Calculated properties

hafnium germanide (Hf₅Ge₃) (space group P6₃/mcm, #193), (0001) surface plane
functional: r2SCAN
surface energy: 1.89 J/m²

intermetallic LiBaInBi₂ (space group I4̄m2, #119)
functional: r2SCAN+rVV10
theoretical band gap: 0.00 eV

intermetallic Nb₈Mn (space group I4/mmm, #139), (110) surface plane
functional: r2SCAN
work function: 4.55 eV

Hg₂GeSiAs₄ (space group I4̄, #82)
functional: HSE06 with spin-orbit coupling
theoretical band gap: 0.00 eV

disodium molybdate (space group Fd3̄m, #227)
functional: r2SCAN
volume: 13.3 Å³ per atom
experimental value: volume 13.50 Å³/atom (298 K, diffraction)

barium diazenide (space group C2/c, #15), NSP calculation
functional: r2SCAN
bulk modulus: 56 GPa

MgCoF6 (space group C2/m), no spin
functional: r2SCAN+U
density: 3.46 g/cm³
states at Fermi level: 1.195 per eV per atom

intermetallic Rb₂Au₅In₃ (space group C2/m, #12)
functional: r2SCAN
bulk modulus: 50 GPa

magnesium gallium tin nitride (MgGa₂SnN₄) (space group Pc, #7)
functional: r2SCAN
shear modulus: 86 GPa
Young's modulus: 220 GPa

Zn2SeS (space group P-4m2)
functional: r2SCAN
formation energy: -0.91 eV per atom

orthorhombic perovskite bismuth indate (space group Pna2₁, #33)
functional: r2SCAN+rVV10
net magnetic moment: 0.00 μB per atom

Sr2O(CN2) (space group R-3m)
functional: r2SCAN, harmonic
lowest optical phonon at Γ (negative if imaginary) by r2SCAN: 75 cm⁻¹
highest phonon at Γ without the LO shift by r2SCAN: 2135 cm⁻¹
lowest phonon among the waves that double the cell (negative if imaginary) by r2SCAN: 18 cm⁻¹
most imaginary phonon (negative, or 0 if there is none) by r2SCAN: 0 cm⁻¹
top of the phonon spectrum by r2SCAN: 2219 cm⁻¹
mean phonon frequency by r2SCAN: 419 cm⁻¹

intermetallic Mn₃Al (space group Immm, #71), NSP calculation
functional: r2SCAN
volume: 11.1 Å³ per atom

Li₄Al₃Cr₃Sb₂O₁₆ (space group Cm, #8)
functional: r2SCAN+U
bulk modulus: 170 GPa

intermetallic V₈Co (space group I4/mmm, #139), (110) surface plane
functional: r2SCAN
surface energy: 2.64 J/m²

chromium monogermanide (space group P2₁3, #198), (110) surface plane
functional: r2SCAN
work function: 4.69 eV

magnesium zinc arsenide (Mg₂ZnAs₂) (space group P2₁/m, #11)
functional: HSE06
theoretical band gap: 1.13 eV

Ba2CuGe2O7 (space group P-421m)
functional: r2SCAN+U
shear modulus: 35 GPa
Young's modulus: 93 GPa

titanium tantalum carbide (Ti₃TaC₄) (space group Pm3̄m, #221), (100) surface plane
functional: r2SCAN
surface energy: 1.75 J/m²

LiGe₃SbTe₅ (space group Cm, #8)
functional: r2SCAN
shear modulus: 15 GPa
Young's modulus: 39 GPa

Ta3Sn (space group Pm-3n)
functional: r2SCAN
volume: 18.5 Å³ per atom
experimental value: volume 18.36 Å³/atom (diffraction)

yttrium manganese silicide (YMnSi) (space group P4/nmm, #129)
functional: r2SCAN
net magnetic moment: 0.00 μB per atom

magnesium tin fluoride (MgSnF₄) (space group C2, #5)
functional: r2SCAN+rVV10
net magnetic moment: 0.00 μB per atom

Ag₂HgGeTeSe₃ (space group Cm, #8), (110) surface plane
functional: r2SCAN
surface energy: 0.24 J/m²